| compound | symmetry | experiment | method | remark | result |
|---|---|---|---|---|---|
| NaCl-type lithium bromide | - | zone-centre LO phonon 325 cm⁻¹ (NaCl type, infrared reflectivity oscillator fit) | revPBE | - | maximum Gamma-point phonon wavenumber with the LO-TO correction 310 cm^-1; zone-center LO phonon frequency 310 cm^-1 |
| Zr$_5$Pb$_3$ | P6$_3$/mcm, #193 | formation enthalpy -404.8 kJ/mol (high-temperature direct synthesis calorimetry) | HSE | - | E$_{form}$ -0.39 eV atom⁻¹ |
| rock-salt NaBr | Fm-3m | electronic permittivity 2.62 (NaCl structure, square of refractive index) | GGA-PBE | - | optical dielectric constant 2.83 |
| zircon-type cerium vanadate | - | bulk modulus 125 GPa (zircon, powder, 300 K, high-pressure synchrotron XRD) | PBE+U | - | bulk modulus 95 GPa |
| indium arsenide (InAs) | - | refractive index 3.5 (at 4000 nm) | HSEsol | of the electrons alone, at long wavelengths | index of refraction (n) 3.48; optical birefringence 0.000 |
| NaBrO3 | P213 | longitudinal speed of sound 3.945 km/s (cubic, single crystal, 300 K, Hill average of single-crystal constants, adiabatic, ultrasonic pulse), transverse speed of sound 2.236 km/s (cubic, single crystal, 300 K, Hill average of single-crystal constants, adiabatic, ultrasonic pulse), Debye temperature 247 K | GGA-PBEsol | - | longitudinal velocity of sound 3.96 km/s; transverse sound speed c$_T$ 2.30 km/s; characteristic Debye temperature Θ 308 K |
| MnBr2 | P-3m1 | formation enthalpy -92.6 kcal/mol | B3LYP | it relaxed far from the starting structure | E$_{form}$ -1.34 eV atom⁻¹ |
| 1T-zirconium diselenide | - | a = 3.766, c = 6.15 Å | r²SCAN | - | unit cell dimension a 3.809 Å; c lattice constant 6.418 Å |
| RbCuZrSe3 | Cmcm | a = 3.895 Å (single crystal, 293 K, single-crystal X-ray diffraction, on the paper's own axes) | revTPSS | - | unit cell dimension a 3.881 Å; cell length b 15.474 Å; c lattice constant 10.121 Å |
| Cr2O3 | R-3c | - | SCAN | without LO-TO splitting | top zone-centre optical mode 690 cm^-1 |
| calcium tungstate (CaWO$_4$) | I4$_1$/a, #88 | formation enthalpy -1641 kJ/mol (tetragonal) | optB86b-vdW | - | E$_{form}$ -2.83 eV atom⁻¹ |
| scheelite-type strontium molybdate | - | volume 14.55 Å³/atom (diffraction) | revPBE | - | cell volume per atom 15.8 Å³ per atom |
| lawrencite (FeCl2) | R-3m | volume 21.91 Å³/atom (diffraction) | r²SCAN+rVV10 | - | cell volume per atom 21.1 Å³ per atom |
| SrCd$_2$Sb$_2$ | P-3m1, #164 | volume 30.04 Å³/atom (diffraction) | BLYP | - | cell volume per atom 33.6 Å³ per atom |
| monoclinic CuF2 | P21/c | formation enthalpy -549.2 kJ/mol (298 K) | PBE0 | - | E$_{form}$ -1.87 eV atom⁻¹ |
| FeB-type hafnium monosilicide | Pnma, #62 | formation enthalpy -34 kcal/mol (298 K, listed as formation energy) | B3LYP | - | E$_{form}$ -0.65 eV atom⁻¹ |